{"formula": "TaSiC2", "sg": "P63mc", "xc": "DFT-PBE", "ΔHf [eV per atom]": 0.07}
{"formula": "Ag₂TlPS₄", "sg": "I-42m, no. 121", "xc": "DFT-PBEsol", "ΔHf [eV per atom]": -0.27}
{"formula": "Bi₈Se₉", "sg": "R-3m, no. 166", "xc": "PBEsol+D3(BJ)", "remark": "doubtful: it includes the strain energy of another functional's geometry", "ΔHf [eV per atom]": -0.31, "experiment": "formation enthalpy -500 kJ/mol (powder, 298 K, EMF of concentration cells)"}
{"formula": "ZrCr2N3", "sg": "I4/mmm", "xc": "PET-OMat-S (machine-learned potential)", "remark": "not the ground state", "ΔHf [eV per atom]": -0.85}
{"formula": "Ru₂W₂GeSi₇", "sg": "Pm, no. 6", "xc": "DFT-PBE", "ΔHf [eV per atom]": -0.26}
{"formula": "PtCu", "sg": "Pm-3m, no. 221", "xc": "DFT-PBE", "ΔHf [eV per atom]": -0.10}
{"formula": "YZrCo6", "sg": "R3m", "xc": "DFT-PBE", "ΔHf [eV per atom]": -0.19}
{"formula": "Ge₂Ga₂S₅", "sg": "P-3m1, no. 164", "xc": "DFT (LDA)", "ΔHf [eV per atom]": -0.54}
{"formula": "BiScO₄", "sg": "I-4, no. 82", "xc": "DFT-PBEsol", "ΔHf [eV per atom]": -1.65}
{"formula": "ZnCdMgS₃", "sg": "P3m1, no. 156", "xc": "MACE-MPA-0+D3(BJ) (machine-learned potential)", "ΔHf [eV per atom]": -1.00}
{"formula": "Bi₂Pd₂Ba", "sg": "P4/mmm, no. 123", "xc": "DFT-PBEsol", "ΔHf [eV per atom]": -0.50}
{"formula": "SiGe₂P₄", "sg": "P2₁/m, no. 11", "xc": "DFT-PBE", "ΔHf [eV per atom]": 0.19}
{"formula": "ScSbSe₂Te", "sg": "R3m, no. 160", "xc": "DFT (LDA)", "ΔHf [eV per atom]": -0.85}
{"formula": "MgZn2S3", "sg": "Pmm2", "xc": "SevenNet-0 (machine-learned potential)", "ΔHf [eV per atom]": -1.00}
{"formula": "BaFe2ZrO6", "sg": "R3", "xc": "DFT-PBEsol", "ΔHf [eV per atom]": -2.26}
{"formula": "VZrC₂", "sg": "R-3m, no. 166", "xc": "PET-OMat-S (machine-learned potential)", "ΔHf [eV per atom]": -0.60}
{"formula": "Mo₃WSe₈", "sg": "P-6m2, no. 187", "xc": "DFT (LDA)", "ΔHf [eV per atom]": -0.68}
{"formula": "Ga₅NP₂As₂", "sg": "R3m, no. 160", "xc": "DFT (LDA)", "remark": "doubtful: it includes the strain energy of another functional's geometry", "ΔHf [eV per atom]": -0.28}
{"formula": "MnZnTi2O6", "sg": "R3", "xc": "DFT-PBE", "ΔHf [eV per atom]": -2.36}
{"formula": "AlAu₂", "sg": "P6₃/mmc, no. 194", "xc": "vdW-DF", "remark": "doubtful: it includes the strain energy of another functional's geometry", "ΔHf [eV per atom]": -0.22, "experiment": "AlAu2 (γ): formation enthalpy -104.7 kJ/mol"}
{"formula": "B2 RuTi", "xc": "MS2", "ΔHf [eV per atom]": -0.81, "experiment": "formation enthalpy -154 kJ/mol (calorimetry)"}
{"formula": "GeSi₅", "sg": "P3m1, no. 156", "xc": "DFT (LDA)", "remark": "doubtful: it includes the strain energy of another functional's geometry", "ΔHf [eV per atom]": 0.01}
{"formula": "Ba2TiSnO6", "sg": "Pmm2", "xc": "DFT-r2SCAN", "remark": "doubtful: it includes the strain energy of another functional's geometry", "ΔHf [eV per atom]": -2.95}
{"formula": "AlGaO₃", "sg": "R-3, no. 148", "xc": "rSCAN", "remark": "doubtful: it includes the strain energy of another functional's geometry", "ΔHf [eV per atom]": -2.68}
{"formula": "ReWSe₄", "sg": "P-6m2, no. 187", "xc": "PBE+D3(BJ)", "ΔHf [eV per atom]": -0.32}
{"formula": "iron platinum", "sg": "Pm-3m, no. 221", "xc": "DFT-PBEsol", "remark": "not the ground state", "ΔHf [eV per atom]": -0.02, "experiment": "FePt (P4/mmm): formation enthalpy -46 kJ/mol (high-temperature direct synthesis calorimetry)"}
{"formula": "MgPbF₄", "sg": "Pmn2₁, no. 31", "xc": "DFT-PBE", "ΔHf [eV per atom]": -2.81}
{"formula": "ZnMg", "sg": "P-6m2, no. 187", "xc": "DFT-r2SCAN", "remark": "doubtful: it includes the strain energy of another functional's geometry", "ΔHf [eV per atom]": 0.01, "experiment": "ZnMg (phase not stated): formation enthalpy -17.6 kJ/mol"}
{"formula": "TeGeO4", "sg": "Cmmm", "xc": "DFT-PBE", "remark": "doubtful: it includes the strain energy of another functional's geometry", "ΔHf [eV per atom]": -1.08}
{"formula": "Ti₂NBr", "sg": "Pmm2, no. 25", "xc": "MACE-MPA-0 (machine-learned potential)", "ΔHf [eV per atom]": -0.81}
{"formula": "W2MoTi3Si3", "sg": "I4mm", "xc": "PET-MAD-S 1.6 (machine-learned potential)", "ΔHf [eV per atom]": -0.23}
{"formula": "Hf₄CN₃", "sg": "Pm-3m, no. 221", "xc": "DFT-PBEsol", "ΔHf [eV per atom]": -1.78}